Simulation summary

PBEsol gives tetragonal Mn3Fe13 in P4/mmm an average volume per atom of 10.8 Å³/atom.

PET-OMAD-S (machine-learned potential) predicts that rhombohedral SnPb6S7 in R-3 has an average volume per atom of 25.4 Å³/atom.

PET-OMAD-S (machine-learned potential) predicts that rhombohedral Cd4ZnAuLi2 in R3m has an average volume per atom of 17.4 Å³/atom.

In experiments on Re3B (Cmcm) at ambient pressure, the volume is 12.21 Å³/atom (diffraction). PET-OMAD-S (machine-learned potential) gives orthorhombic Re3B in Cmcm (P = 8 GPa) an average volume per atom of 12.0 Å³/atom.

EAM (force field) predicts that MgAl2 in Fmmm has an average volume per atom of 18.1 Å³/atom.

PBE gives HfZrMo4 in F-43m an average volume per atom of 18.2 Å³/atom.

rigid-ion Morse (force field) predicts that Ba2TiSnO6 in P4/mmm (+3% biaxial strain in the (001) plane) has an average volume per atom of 13.9 Å³/atom.

PBE gives FeNi5 in P-3m1 (at 6 GPa) an average volume per atom of 10.7 Å³/atom.

PET-OMat-S (machine-learned potential) predicts that rhombohedral ordered Sn1.5Ge1.5N4 in R3 has an average volume per atom of 13.6 Å³/atom.

PBE gives hexagonal TiGeC2 in P63mc (P = 6 GPa) an average volume per atom of 12.4 Å³/atom.

When unstrained CdSe (P63mc) is measured, the volume is 28.05 Å³/atom (diffraction). vdW-DF-C09 predicts that wurtzite CdSe in P63mc (+0.75% biaxial strain in the (0001) plane) has an average volume per atom of 28.2 Å³/atom.

As measured, Ni2SiO4 (Fd-3m) has a volume of 9.30 Å³/atom (293 K, diffraction). PBEsol predicts that nickel(II) orthosilicate spinel (ferromagnetic configuration) has an average volume per atom of 9.2 Å³/atom.